{"compound": "monoclinic SnGe2N4", "space_group": "P21/m, #11", "method": "LDA", "calculated minimum vertical band gap [eV]": 1.169}
{"compound": "wurtzite boron antimonide", "method": "GW (G₀W₀@PBE)", "calculated minimum vertical band gap [eV]": 1.761}
{"compound": "antifluorite dilithium sulfide", "space_group": "Fm-3m, #225", "method": "HSE", "calculated minimum vertical band gap [eV]": 5.305}
{"compound": "rhombohedral GaInN2", "space_group": "R3m, #160", "system": "ε_[0001] = +1%, uniaxial", "method": "GGA-PBE", "calculated minimum vertical band gap [eV]": 0.194, "measured": "In0.5Ga0.5N (alloy, wurtzite, P63mc): band gap = 1.75 eV (film, 295 K, optical absorption)"}
{"compound": "rutile hafnium dioxide", "method": "LDA", "calculated minimum vertical band gap [eV]": 3.808, "measured": "HfO2 (monoclinic, P21/c): smallest direct gap = 5.61 eV (powder, 300 K, diffuse reflectance)"}
{"compound": "spinel ZnIn2O4", "space_group": "Fd-3m", "system": "+2.4% uniaxial strain along [001]", "method": "HSE06@PBE", "calculated minimum vertical band gap [eV]": 2.569}
{"compound": "monoclinic Ge3Si3N8", "space_group": "Cc, #9", "system": "ε_biax = +2% in the (100) plane", "method": "r²SCAN+D3(BJ)-ATM", "calculated minimum vertical band gap [eV]": 3.457}
{"compound": "monoclinic LiNbO3 (lithium metaniobate)", "space_group": "P21/c, #14", "method": "HSE", "calculated minimum vertical band gap [eV]": 4.949, "measured": "LiNbO3 (R3c): smallest direct gap = 3.8 eV (single crystal, optical absorption)"}
{"compound": "monoclinic Al2GaScN4", "space_group": "Cm, #8", "system": "P = 10 GPa", "method": "HSEsol", "calculated minimum vertical band gap [eV]": 4.743}
{"compound": "orthorhombic NiK2As2", "space_group": "Cmcm, #63", "method": "GGA-PBE", "remark": "doubtful: the gap is so narrow that the bands may be crossed or inverted", "calculated minimum vertical band gap [eV]": 0.067}
{"compound": "rhombohedral NbTaLi2O6", "space_group": "R-3, #148", "system": "ε_biax = +3.6% in the (0001) plane", "method": "GGA-PBEsol", "calculated minimum vertical band gap [eV]": 2.746}
{"compound": "monoclinic InAlNa2Si4O12", "space_group": "C2, #5", "system": "ε_biax = +1.2% in the (001) plane", "method": "GGA-PBE", "calculated minimum vertical band gap [eV]": 4.215}
{"compound": "Hg3Zn5S8", "space_group": "Pm", "system": "+1% uniaxial strain along [010]", "method": "GGA-PBE", "calculated minimum vertical band gap [eV]": 1.149}
{"compound": "orthorhombic HfZrO4 (hafnium zirconate)", "space_group": "Pmmn, #59", "method": "GGA-PBEsol", "calculated minimum vertical band gap [eV]": 4.184}
{"compound": "half-Heusler zirconium nickel stannide", "space_group": "F-43m, #216", "system": "ε_biax = +2% in the (001) plane", "method": "GGA-PBEsol", "calculated minimum vertical band gap [eV]": 0.785, "measured": "unstrained ZrNiSn (half-Heusler, F-43m): smallest direct gap = 1.0 eV (single crystal, optical reflectivity with Kramers-Kronig analysis)"}
{"compound": "monoclinic KH2PO3Te", "space_group": "Cm, #8", "system": "ε_[010] = +2.4%, uniaxial", "method": "SCAN", "calculated minimum vertical band gap [eV]": 3.524}